Task: estimate the PBEsol result for trigonal Mg2ZnO3 (space group #156) (P3m1 order with 17% unlike pairs).
Answer: volume 12 Å³/atom

Q: What does PBEsol give for cubic LiHfAu2 (space group #225) (at 2 GPa)?
A: The volume is 17 Å³/atom.

Task: estimate the PET-OMat-S (machine-learned potential) result for cubic CsO4Cl.
Answer: volume 22 Å³/atom
As measured, CsO4Cl (F-43m) has a volume of 21.01 Å³/atom (diffraction).

Q: What does PBE give for La2Au3Sb (space group Pmm2) (+0.5% biaxial strain in the (001) plane)?
A: The volume is 26 Å³/atom.

Task: estimate the PBE result for monoclinic ZnAl2SnN4 (space group #6).
Answer: volume 12 Å³/atom

Q: What does r2SCAN give for orthorhombic In5P2As3 (space group #44)?
A: The volume is 27 Å³/atom.

Task: estimate the PBEsol result for antiperovskite Cr3GaN (space group #221).
Answer: volume 11 Å³/atom

Task: estimate the PBE result for tetragonal ZrHfO4 (space group #115).
Answer: volume 11 Å³/atom